Simulation summary

| Formula | Space group | Case | experiment | Functional | Remark | Result |
|---|---|---|---|---|---|---|
| FeRuCo16 | C2/m | - | - | r2SCAN | - | formation energy from the elements 0.00 eV per atom |
| SnTe (tin monotelluride) | I4/mmm, #139 | - | SnTe (Fm-3m): band gap = 0.2 eV | HSE06 | - | calculated band gap 0.00 eV |
| Mo2Co5Ni | Amm2 | - | - | r2SCAN | - | average DOS within approximately ±0.2 eV of the Fermi level 0.668 states/eV per atom; spin polarisation near the Fermi level 23.06 %; largest local spin magnetic moment μ_spin 1.004 Bohr magnetons |
| ZrLaN₂ | R-3m, #166 | - | - | HSE06 | - | average DOS within approximately ±0.2 eV of the Fermi level 0.222 states/eV per atom; mean Fermi speed 8.709 10⁵ m/s |
| MnPtSrGe₂ | I-4m2, #119 | - | - | vdW-DF | - | average DOS within approximately ±0.2 eV of the Fermi level 0.517 states/eV per atom; spin polarisation near the Fermi level 17.98 %; largest local spin magnetic moment μ_spin 3.150 Bohr magnetons |
| NbTa₂TiS₈ | P2/m, #10 | shear strain of +5.4% between the [100] and [001] directions | - | r2SCAN-L | - | average DOS within approximately ±0.4 eV of the Fermi level 0.497 states/eV per atom |
| Al₂Zn₅ | C2/c, #15 | - | - | PBEsol | - | volume 15.0 A^3/atom |
| HfZrS3Se | Cm | - | - | r2SCAN+D3(BJ) | - | volume 23.2 A^3/atom |
| GaAl₂Pd₃Zr₃ | Amm2, #38 | - | - | r2SCAN | - | power reflection coefficient at 589 nm 58.52 %; refractive index at a wavelength of 589 nm 3.672; imaginary part of the refractive index at 589 nm 3.685; refractive index at a wavelength of 193 nm 1.371; imaginary part of the refractive index at 193 nm 2.034 |
| Ga₆N₄PAs | P3m1, #156 | - | - | r2SCAN | - | volume 14.4 A^3/atom |
| TiNb5Ga2C2 | Amm2 | - | - | PBEsol | - | average DOS within approximately ±0.2 eV of the Fermi level 0.484 states/eV per atom; G_VRH 101.8 GPa; Young's modulus E in the Hill approximation 261.1 GPa; Poisson's ratio (Hill) 0.283; longitudinal sound velocity vl (polycrystalline) 6.579 km s⁻¹; isotropic aggregate VS 3.619 km s⁻¹ |
| Pt₃Ru₄ | I4/mmm, #139 | - | - | PET-OMat-S (machine-learned potential) | - | lowest optical-branch frequency at the BZ center (negative for an imaginary mode) 61.74 cm-1 |
| BiCo₂MgO₆ | R3, #146 | - | - | PET-OMAD-S (machine-learned potential) | - | volume 9.9 A^3/atom |
| C₆H₁₂N₃OP | R3m, #160 | under 2 GPa pressure | - | PBEsol+D3(BJ) | - | orientationally averaged effective hole mass (harmonic average) 1.799 m0 |
| Ni₃Pd₂PtCo₄ | P4mm, #99 | under 20 GPa pressure | - | PBEsol | - | dilatation ΔV/V -7.055 % |
| ordered Cd₂SnS₁.₅Se₁.₅ | Cm, #8 | - | - | MACE-MPA-0 (machine-learned potential) | without LO-TO splitting | top zone-centre optical mode 204 cm-1 |
| Ni₂Au₃Ba | P6/mmm, #191 | - | - | AM05 | - | formation energy from the elements -0.25 eV per atom |
| Mn₂CuSe₄ | C2/m, #12 | - | - | LDA | doubtful: the result may owe much to the strain of another method's geometry | magnetic moment 0.94 μ_B/atom |
| LuPO₄ (lutetium orthophosphate) | I4₁/amd, #141 | cell parameters taken from LuSbO₄ | - | HSE06 | - | strong optical absorption onset E_onset at 10 μm⁻¹ 7.085 eV; power reflection coefficient at 589 nm 6.777 %; refractive index at a wavelength of 589 nm 1.704; imaginary part of the refractive index at 589 nm 0.000; refractive index at a wavelength of 193 nm 2.030; imaginary part of the refractive index at 193 nm 0.005 |
| CoCu2Ti4 | R-3m | - | - | PBEsol | - | average DOS within approximately ±0.2 eV of the Fermi level 1.097 states/eV per atom |
| HfMn2As2 | I4/mmm | on the lattice of HfMn2P2 | - | r2SCAN+SOC | - | average DOS within approximately ±0.2 eV of the Fermi level 0.643 states/eV per atom |
| Cu₂CdBaP₂ | P-3m1, #164 | cell parameters taken from BaMgCu₂P₂ | - | HSE03 | - | calculated band gap 0.00 eV |
| InBr3 | - | sheet | - | GLLB-SC | doubtful | orientationally averaged effective hole mass (harmonic average) 1.056 m0 |
| SrHfGe2O6 | F-43m | - | - | PBEsol | doubtful | electron effective mass 0.37 m0 |